At the CHGNet 0.3.0+D3(BJ) (machine-learned potential) level, PbF4 (space group C2/c) shows a volume of 13.0 Å3/atom. In experiments on PbF4 (I4/mmm), the volume is 14.48 Å³/atom (diffraction).

At the SevenNet-l3i5 (machine-learned potential) level, Pb3HfMn2O9 (space group P-3m1) shows a volume of 12.7 Å3/atom.